Within r²SCAN+SOC, Ge5Nb2SiTi in C2 is found to have a mean atomic volume of 16 Å3/atom. strontium calcium copper phosphide (SrCaCu2P2) in P-3m1 was studied in PBEsol, where its mean atomic volume equals 19 Å3/atom. Within HSE06, platinum iron silicide (Pt2Fe3Si2) in C2/m (remark: doubtful: it relaxed to a cell whose proportions differ from the given one's by over 8%) is found to have a mean atomic volume of 13 Å3/atom. intermetallic HfAuIn in P-6m2 was studied in r2SCAN, where its mean atomic volume equals 20 Å3/atom. osmium ruthenium arsenide (OsRu8As6) in R-3 was studied in r2SCAN, where its mean atomic volume equals 15 Å3/atom. Within rigid-ion Morse (force field), Gd2Ge2O7 (gadolinium digermanate) in C2/m is found to have a mean atomic volume of 15 Å3/atom. When Gd2Ge2O7 (P1) is measured, the volume is 13.02 Å³/atom (diffraction). AsO8VY2 in I-4 was studied in vdW-DF3-opt2, where its mean atomic volume equals 12 Å3/atom. Within PBEsol, TaNi2Ge3 in P4/mmm is found to have a mean atomic volume of 14 Å3/atom. Within PBEsol, intermetallic Au8In in C2/m is found to have a mean atomic volume of 17 Å3/atom. Within r2SCAN, GaSb (gallium(III) antimonide) in R-3m is found to have a mean atomic volume of 29 Å3/atom. Within r2SCAN, Hf3ZrCo4Ni4Zn4 in P-43m is found to have a mean atomic volume of 13 Å3/atom. θ-Al2Cu in I4/mcm was studied in r2SCAN, where its mean atomic volume equals 14 Å3/atom. As measured, it has a volume of 14.96 Å³/atom (diffraction). Within r²SCAN+D3(BJ), ordered Ta0.25Nb0.75Se2 in R3m is found to have a mean atomic volume of 22 Å3/atom. BaIrGe in P213 was studied in r²SCAN+D3(BJ)-ATM, where its mean atomic volume equals 25 Å3/atom. B1 zinc monoxide was studied in r2SCAN, where its mean atomic volume equals 10 Å3/atom. Measurements on ZnO (P63mc) find a volume of 11.90 Å³/atom (293 K, diffraction). Within PBEsol, Cu2Ni3Sn2 in Cm is found to have a mean atomic volume of 15 Å3/atom. Cl4K2O2Os in I4/mmm was studied in PBEsol, where its mean atomic volume equals 23 Å3/atom. In the lab, it shows a volume of 23.76 Å³/atom (diffraction). Within r2SCAN, Co3Ge3PdSi in Cm is found to have a mean atomic volume of 13 Å3/atom. intermetallic TiNbMoCu in F-43m was studied in MACE-MPA-0 (machine-learned potential), where its mean atomic volume equals 16 Å3/atom. intermetallic RuRhNi2 in I-4m2 was studied in PBEsol, where its mean atomic volume equals 12 Å3/atom. PtGeSb in P21/c was studied in r2SCAN, where its mean atomic volume equals 21 Å3/atom. rubidium strontium chloride (RbSrCl3) in Pnma was studied in r2SCAN, where its mean atomic volume equals 34 Å3/atom. Within PBEsol, hafnium tantalum gallium silicide (Hf4Ta4GaSi3) in P2 is found to have a mean atomic volume of 17 Å3/atom. intermetallic V2Ni8AlGa in P-1 was studied in BEEF-vdW, where its mean atomic volume equals 12 Å3/atom.